Calculated properties

rhombohedral Mn3HgS2Te2 in No. 160
functional: LDA
remark: not the ground state
N(E) within ~0.2 eV of EF: 0.443 states/eV per atom
spin polarization around the Fermi energy: -54.08 %
max. atomic spin moment ms: 4.715 μB

orthorhombic scandium yttrium nitride (Sc2YN3) in No. 63
functional: HSE06
theoretical direct band gap: 1.035 eV
directionally averaged hole effective mass (harmonic mean): 0.349 mₑ

GaAl5N6 in P31m
functional: PET-OMAD-S+D3(BJ) (machine-learned potential)
ΔEf: -1.41 eV/atom

rhombohedral BeMg3S2Se2 in No. 160
functional: LDA
ΔEf: -1.18 eV/atom

orthorhombic niobium zirconium titanium nitride (NbZr2TiN4) in No. 25, using the HfZr2TiN4 cell parameters
functional: r2SCAN+SOC
N(E) within ~0.2 eV of EF: 0.368 states/eV per atom

KF in Fm-3m
functional: AFQMC
cohesive energy per atom: 3.830 eV/atom
measured: cohesive energy 3.77 eV per atom

Ti3W3Al2C4 in P3m1
functional: TPSS
ΔEf: -0.57 eV/atom

tetragonal titanium niobium silicide (Ti2NbSi2) in No. 127, ε = +3% along [110], all other strain components zero
functional: OFR2
N(E) within ~0.2 eV of EF: 0.485 states/eV per atom
total energy per atom referenced to zero strain: 13.11 meV atom⁻¹
uniaxial normal stress (compression negative): 9.169 GPa

RbK2P in Fm-3m
functional: HSE06
theoretical E_gap: 1.67 eV

monoclinic indium aluminum antimonide (InAlSb2) in No. 10
functional: r²SCAN
crystal density: 6.035 g/cc
mean nearest-neighbour distance: 2.860 Å
lattice constant a: 5.207 Å
length of lattice vector b: 4.132 Å
length of lattice vector c: 5.255 Å
lattice parameter β (conventional cell): 110.3 deg

rhombohedral Zn5S2SeTe2 in No. 160, +1.5% [1-100] uniaxial strain
functional: AM05
theoretical direct band gap: 0.448 eV

HfZr5In3N3 in Cm
functional: HSE06
atomic volume: 17.2 Å3/atom

rhombohedral Pb3SnSe2Te2 in No. 160
functional: r2SCAN+rVV10
ΔEf: -0.52 eV/atom

orthorhombic rubidium silver iodide (Rb3AgI4) in No. 65
functional: PBEsol
arithmetic mean of the Voigt and Reuss shear moduli: 5.05 GPa
VRH-averaged elastic modulus E: 12.87 GPa
Hill-averaged Poisson ratio: 0.275
longitudinal wave velocity of the polycrystalline aggregate: 1.970 km/s
S-wave velocity of the polycrystalline material: 1.098 km/s

orthorhombic Co2C (dicobalt carbide) in No. 58, -1.2% [100] uniaxial strain
functional: r2SCAN+rVV10
N(E) within ~0.2 eV of EF: 0.850 states/eV per atom
total energy per atom referenced to zero strain: 0.941 meV atom⁻¹
uniaxial normal stress (compression negative): -2.772 GPa

Ti5WSb2 in P-4m2
functional: WC
remark: doubtful: the average over energy may be far from the value at the Fermi level itself, and can even change the other way
N(E) within ~0.2 eV of EF: 1.466 states/eV per atom

trigonal titanium zirconium tungsten carbide (Ti2Zr3WC3) in No. 156
functional: r²SCAN
N(E) within ~0.2 eV of EF: 0.745 states/eV per atom

orthorhombic francium rubidium iodide (FrRb3I4) in No. 65, using the FrK3I4 cell parameters
functional: HSE06
theoretical direct band gap: 4.869 eV

BAl4Sb5 in Cm
functional: r²SCAN
crystal density: 4.475 g/cc
mean nearest-neighbour distance: 2.525 Å
lattice constant a: 14.05 Å
length of lattice vector b: 4.222 Å
length of lattice vector c: 10.42 Å
lattice parameter β (conventional cell): 119.1 deg

orthorhombic W-Mo compound W5Mo in No. 65
functional: HISS
N(E) within ~0.4 eV of EF: 0.305 states/eV per atom

KBaLaWO6 in F-43m
functional: HSE06
theoretical direct band gap: 3.991 eV

tetragonal Li-Pd-Zn compound Li2Pd3Zn in No. 123
functional: N12
ΔEf: -0.45 eV/atom

NiAs-type niobium monosulfide, NiAs-type input structure
functional: GAM
atomic volume: 15.3 Å3/atom
measured: volume 15.42 Å³/atom (diffraction)

orthorhombic Mg-Co-In compound Mg2Co3In in No. 65, using the Mg2Rh3In cell parameters
functional: PET-OMat-S (machine-learned potential)
lowest optical phonon frequency at Γ (imaginary shown as negative): 34.09 cm⁻¹

orthorhombic Ga2PbS2Se2 in No. 66
functional: r²SCAN
average electron effective mass: 0.39 mₑ

tetragonal V-Re compound VRe2 in No. 139
functional: HISS
lowest optical phonon frequency at Γ (imaginary shown as negative): 159.3 cm⁻¹

monoclinic barium rhodium oxide (Ba3RhO6) in No. 12
functional: r²SCAN
remark: not the ground state; without LO-TO splitting
highest-frequency Γ mode without LO–TO splitting: 675 cm⁻¹

tetragonal Ag4Cl3Br in No. 121, ε = +1.5% along [001], all other strain components zero
functional: r²SCAN
lowest optical phonon frequency at Γ (imaginary shown as negative): 14.58 cm⁻¹
relative permittivity εr (electronic contribution, averaged over directions): 3.602
direction-averaged n(0): 1.898

Hg2SnGeP4 in I-4
functional: r²SCAN
lowest optical phonon frequency at Γ (imaginary shown as negative): 37.78 cm⁻¹

trigonal Ga2CdSiO6 in No. 164
functional: rVV10
atomic volume: 11.7 Å3/atom

trigonal CuAlS2 (copper aluminum disulfide) in No. 156
functional: PBEsol
atomic volume: 18.2 Å3/atom
measured: CuAlS2 (I-42d): volume 18.38 Å³/atom (diffraction)

monoclinic rubidium barium tin telluride (Rb2BaSn2Te4) in No. 12, using the Cs2BaSn2Te4 cell parameters
functional: MACE-MPA-0 (machine-learned potential)
lowest optical phonon frequency at Γ (imaginary shown as negative): 25.93 cm⁻¹